First-principles data

At the DFT (PBEsol) level, a neutral Te vacancy (next to 3 Bi) in a sheet of MnBi2Te4 (28-atom cell) shows a separation of the outermost nuclei along the surface normal of 10.68 Å, an average outward displacement of the defect's nearest neighbors of -0.135 Å and a maximum host-atom displacement of 0.168 Å.

At the rVV10 level, vanadium incorporated on the molybdenum sublattice in tungsten molybdenum nitride (W$_{2}$MoN$_{3}$) (Cm) (sublattice concentration 1/6) (remark: doubtful: it includes the strain energy of another functional's geometry) shows a substitutional energy of -2.0 eV.

According to PET-OMat-S (machine-learned potential), titanium niobium germanide (TiNbGe$_{4}$) (F222) has a volume per atom of 16 Å³/atom.

In the lab, In (I4/mmm) shows a work function of 4.12 eV. According to DFT (r2SCAN), the face-centered tetragonal In (100) surface (3.8 Å thick) (remark: doubtful) has a vacuum work function of 3.8 eV.

According to DFT (PBE), a neutral carbon vacancy ($\mathrm{V_{C}}$) (site 1 of 8) in SiC$_{4}$ (R3m) (supercell size: 40 atoms) (remark: doubtful) has a cell spin magnetic moment of 0.124 μ_B and a largest atomic spin magnetic moment of 0.024 μ_B.

At the DFT (PBE) level, the β-SiC (110) surface (4.6 Å film with H-terminated surfaces) shows an EA of 2.5 eV.

According to SevenNet-l3i5 (machine-learned potential), YInSi$_{2}$O$_{7}$ (C2) has a bulk modulus B$_{0}$ of 138 GPa.

At the DFT (PBE) level, Sc3Al2N5 (Immm) shows an E$_{form}$ of -1.5 eV per atom.

According to DFT (r2SCAN), barium tantalum titanium oxide (Ba$_{3}$TaTi$_{2}$O$_{9}$) (P$\bar{3}$m1) has a density of states within about 0.4 eV of the Fermi energy of 0.214 states/eV per atom.

According to hybrid DFT (HSE06), the (11-20) surface of Cd2Hg2S3Se (P3m1) (10.7 Å film) has a theoretical direct gap E$_{g}$,dir of 2.076 eV.

According to DFT (PBEsol), a neutral nitrogen vacancy ($\mathrm{V_{N}}$) in anti-rutile Ti$_{2}$N (supercell of 24 atoms, under nitrogen-rich conditions) has a defect formation enthalpy ΔH$_{f}$ of 4.8 eV.

According to DFT (PBEsol), a (100)-oriented surface of indium gallium aluminum nitride (InGaAlN$_{3}$) (P2$_{1}$) (14.7 Å thick) has a surface energy σ of 1.7 J m⁻².

According to DFT (PBE), Ge$_{7}$C (P$\bar{4}$3m) has a density of states within about 0.4 eV of the Fermi energy of 0.124 states/eV per atom.

According to DFT (r2SCAN), a neutral aluminum vacancy ($\mathrm{V_{Al}}$) in cubic AlP (supercell of 54 atoms, under phosphorus-rich conditions) (remark: doubtful) has a defect formation enthalpy ΔH$_{f}$ of 4.0 eV.

At the PET-OMat-S (machine-learned potential) level, TaNbP2 (Cm) shows an isotropic shear modulus μ (Hill approximation) of 112.1 GPa, an aggregate Young's modulus Y (VRH) of 282.5 GPa and a ν (Hill average) of 0.260.

Experiment gives ZrO2 (tetragonal, P42/nmc) a mean surface energy of 0.9 J/m² (powder, nanostructure, surface enthalpy, nanocrystalline, area from XRD crystallite size, oxide melt solution calorimetry). According to WC, the t-ZrO$_{2}$ (100) surface (5.4 Å thick) (remark: doubtful: it includes the strain energy of another functional's geometry) has a surface energy σ of 1.8 J m⁻².